Calculations on Ga2AlBi3 (space group Pmm2) with PET-OMAD-S (machine-learned potential) yield a volume of 31.8 Å³/atom.
Calculations on Cu3O (space group P-31m) (P = 6 GPa) with r2SCAN+D4 yield a volume of 10.2 Å³/atom.
Calculations on Si3C (space group P3m1) (at 20 GPa) with GAM yield a volume of 10.8 Å³/atom.
With r2SCAN+rVV10, we obtain for CdHgSSe (space group P3m1) a volume of 27.0 Å³/atom.
Calculations on Hf4PdHg (space group P4/mmm) with r2SCAN+rVV10 yield a volume of 20.1 Å³/atom.
Calculations on ScAuGe (space group P63mc) (-1% [11-20] uniaxial strain) with MACE-MPA-0 (machine-learned potential) yield a volume of 18.8 Å³/atom. In the lab, unstrained ScAuGe (P63mc) shows a volume of 18.34 Å³/atom (diffraction).
With PET-OMAD-S (machine-learned potential), we obtain for Al2TeSe4 (space group I4/m) (-2% uniaxial strain along [110]) a volume of 24.7 Å³/atom.
Calculations on Hf2Sn (space group P63/mmc) with optB88-vdW yield a volume of 21.4 Å³/atom.
Calculations on SrAg2S2 (space group I41/amd) with vdW-DF yield a volume of 25.5 Å³/atom.
With GGA-PBEsol, we obtain for TaAu (space group P4/nmm) ((4,4) superlattice) a volume of 17.3 Å³/atom.
Calculations on YMn2SiP (space group I4mm) with GGA-PBEsol yield a volume of 14.5 Å³/atom.
With MS-B86bl, we obtain for LaTi2NiPd (space group I4mm) a volume of 19.5 Å³/atom.
Calculations on Al3N2Sb (space group P3m1) with rev-vdW-DF2 yield a volume of 15.8 Å³/atom.
With BEEF-vdW, we obtain for Mg2HgZnS4 (space group P-4m2) a volume of 23.5 Å³/atom.
With GGA-PBEsol, we obtain for Ca2SnTe3 (space group P-3m1) a volume of 31.4 Å³/atom.
With SG4, we obtain for Ga3AlN3P (space group P3m1) a volume of 13.1 Å³/atom.
With r²SCAN, we obtain for In3GaSeS3 (space group Pm) a volume of 24.7 Å³/atom.
Calculations on CrIr3 (space group Pm-3m) (biaxial ε∥ = -1.5%, (110) plane) with PET-OMat-S (machine-learned potential) yield a volume of 13.6 Å³/atom.
Calculations on BaLaPd2 (space group P4/mmm) with r²SCAN yield a volume of 27.0 Å³/atom.
With LDA, we obtain for In5AlP4As2 (space group P3m1) a volume of 24.9 Å³/atom.
With Hartree-Fock+SOC, we obtain for Hg5Se3Te2 (space group R3m) a volume of 33.6 Å³/atom.
Calculations on CdSiF6 (space group R-3) with r²SCAN yield a volume of 12.3 Å³/atom.
With r²SCAN, we obtain for KS (dipotassium disulfide) (space group P63/mmc) a volume of 30.1 Å³/atom.
Calculations on Ta2W3Ge (space group R-3m) with GGA-PBEsol yield a volume of 16.5 Å³/atom.